Simulation summary

DFT-r2SCAN predicts that Mn4Rh4BiSb3 (space group P-43m) has a DOS within ~0.4 eV of EF of 0.602 states/eV per atom, a degree of spin polarisation around EF of 2.71 % and a maximum site-projected spin moment of 4.097 μ_B.
DFT-r2SCAN gives CdCoCu4O6 (space group Pmm2) (remark: not the ground state; doubtful) a DOS within ~0.4 eV of EF of 0.287 states/eV per atom, a degree of spin polarisation around EF of -2.74 % and a maximum site-projected spin moment of 2.594 μ_B.
AM05 predicts that θ-MnN (space group I4/mmm) (+1.5% uniaxial strain along [110]) has a DOS within ~0.4 eV of EF of 0.448 states/eV per atom and a maximum site-projected spin moment of 3.159 μ_B. As measured, unstrained MnN (theta-MnN, tetragonally distorted NaCl type, I4/mmm) has an ordered moment of 3.3 μB (for Mn, 300 K, neutron powder diffraction).
DFT-HSE06 predicts that Sc3HfZr2Ir6 (space group #12) has a DOS within ~0.4 eV of EF of 0.340 states/eV per atom and a mixing energy relative to ScHfIr2 and ScZrIr2 in the Cmmm structure of -0.018 meV atom⁻¹.
r2SCAN+SOC predicts that RhPdZnGa (space group #35) has a DOS within ~0.4 eV of EF of 0.324 states/eV per atom.
DFT-r2SCAN gives Zr4Hf4SiGe3 (space group #107) a DOS within ~0.4 eV of EF of 0.646 states/eV per atom.
DFT-HSE06 gives YbCo2Ge2 (space group #139) a DOS within ~0.4 eV of EF of 0.292 states/eV per atom.
SCAN+rVV10 gives TaWNb2S8 (space group #156) a DOS within ~0.4 eV of EF of 0.504 states/eV per atom.
HSE03 gives Ge3Sc2SeTe5 (space group #160) a DOS within ~0.4 eV of EF of 0.160 states/eV per atom.
HISS predicts that Zn3PtSn8 (space group #221) (remark: doubtful) has a DOS within ~0.4 eV of EF of 0.429 states/eV per atom.
DFT-PBEsol gives rock-salt LuSe (space group Fm-3m) a DOS within ~0.4 eV of EF of 0.454 states/eV per atom and a highest phonon frequency at q = 0 for the cell used in the calculation of 191.6 cm⁻¹.
AM05 gives Ta3VPt4 (space group #139) a DOS within ~0.4 eV of EF of 0.682 states/eV per atom.
DFT (LDA) gives HfZrAu2Al2 (space group #38) a DOS within ~0.4 eV of EF of 0.376 states/eV per atom.
SOGGA gives MgLaY (space group #107) a DOS within ~0.4 eV of EF of 1.153 states/eV per atom and a mixing energy relative to MgLa2 and MgY2 in the P4/mmm structure of -1.802 meV atom⁻¹.
HSEsol gives Ta6CN5 (space group #38) a DOS within ~0.4 eV of EF of 0.106 states/eV per atom.
OFR2 gives MgMnPt2 (space group #65) a DOS within ~0.4 eV of EF of 0.322 states/eV per atom, a degree of spin polarisation around EF of -8.14 % and a maximum site-projected spin moment of 3.941 μ_B.
TPSS gives ordered AgBr0.5Cl1.5 (space group #6) a DOS within ~0.4 eV of EF of 0.652 states/eV per atom.
DFT-r2SCAN gives Nb6Mo5W (space group #44) a DOS within ~0.4 eV of EF of 0.690 states/eV per atom, a highest phonon frequency at q = 0 for the cell used in the calculation of 258.0 cm⁻¹ and a mixing energy relative to NbW and NbMo in the Fd-3m structure of -0.135 meV atom⁻¹.
AM05 predicts that Al5N4P (space group #44) has a DOS within ~0.4 eV of EF of 0.079 states/eV per atom.
vdW-DF-C09 gives Zr3TiV2C6 (space group #156) a DOS within ~0.4 eV of EF of 0.355 states/eV per atom.
HLE17 gives W3NbSi8 (space group P4/mmm) a DOS within ~0.4 eV of EF of 0.207 states/eV per atom.
DFT (LDA) predicts that FeRuCuAl3 (space group #139) has a DOS within ~0.4 eV of EF of 0.702 states/eV per atom.
DFT-r2SCAN gives platinum monogermanide (space group #44) (on the lattice of SnGe) a DOS within ~0.4 eV of EF of 0.509 states/eV per atom and a highest phonon frequency at q = 0 for the cell used in the calculation of 225.6 cm⁻¹.
DFT-HSE06 gives In3Al4P4Bi3 (space group #160) a DOS within ~0.4 eV of EF of 0.201 states/eV per atom.